Computed values

| compound | space group | case | method | ΔE_f [eV/atom] | expt. |
|---|---|---|---|---|---|
| rubidium cadmium chloride | Pnma | - | r2SCAN+rVV10 | -1.8 | formation enthalpy -856.3 kJ/mol (by solution calorimetry) |
| Ba6SrCuSn8O24 | Cmcm | - | r2SCANh | -2.3 | - |
| Ir2PtSn3 | P6_3/mcm | - | DFT-r2SCAN | -0.4 | - |
| delta3-molybdenum mononitride | - | ISPIN = 1 | DFT-r2SCAN | -0.5 | MoN (phase not stated): formation enthalpy -17 kcal/mol |
| Pb5Ru8O26 | R-3m | - | DFT-r2SCAN | -1.1 | - |
| aluminum phosphide | P6_3 | - | DFT-r2SCAN | -0.7 | AlP (F-43m): formation enthalpy -166.5 kJ/mol (single crystal, 298 K) |
| Co3Ni2Pt | C2/m | - | DFT-r2SCAN | 0.0 | - |
| AlTaCl8 | C2/m | - | r2SCAN+rVV10 | -1.7 | - |
| 3R-copper indium oxide | - | - | DFT-r2SCAN | -1.3 | - |
| BeAl2SeS3 | Pnma | - | HSE06+D3 | -1.1 | - |
| hcp rhenium | P6_3/mmc | ISPIN = 1 | DFT-r2SCAN | 0.0 | - |
| NaCa3SiS3 | P-42m | - | DFT-r2SCAN | -1.8 | - |
| Zr5Al3N | P6_3/mcm | - | DFT-r2SCAN | -0.8 | - |
| KLa3NiPtTe3 | R-3m | - | r2SCAN+D4 | -1.4 | - |
| K3IrO5 | Immm | - | DFT-r2SCAN | -1.3 | - |
| Sc3In3Se4S2 | P-3m1 | - | r2SCAN+rVV10 | -1.4 | - |
| ZrZnGa22As24 | I-4m2 | - | DFT-r2SCAN | -0.4 | - |
| PtSiSb | Pbca | - | DFT-r2SCAN | -0.5 | - |
| CaN4 | I4_1/amd | - | DFT-PBEsol | -0.3 | - |
| MoPt3 | C2/m | - | DFT-r2SCAN | -0.3 | - |
| AlNbO3 | P-62m | - | DFT-r2SCAN | -2.9 | - |
| TlBi12O20 | I23 | - | DFT-PBEsol | -1.2 | - |
| Pt4Br7F9 | P1 | - | r2SCAN+rVV10 | -1.0 | - |
| Ag23CdTcSb7O32 | C2 | - | DFT-r2SCAN | -0.8 | - |
| Cs2LiGe3As | R3m | - | DFT-HSE06 | -0.3 | - |
| PbMgIn4Te4I4 | P3m1 | - | r2SCAN+rVV10 | -0.7 | - |
| MgGa2SiAs4 | I-42m | - | DFT-HSE06 | -0.4 | - |
| Cs3KLi2(PO4)2 | P-4 | - | DFT-r2SCAN | -2.4 | - |
| wurtzite silicon carbide | - | - | DFT-r2SCAN | -0.3 | SiC (3C, F-43m): formation enthalpy -66.9 kJ/mol (300 K) |
| Zr2TiSi4SbSe | Amm2 | - | DFT-r2SCAN | -0.8 | - |
| Sc3Pd4Sn | Im-3m | - | DFT-r2SCAN | -0.8 | - |
| hexagonal yttrium oxysulphide | - | - | r2SCAN+rVV10 | -3.6 | - |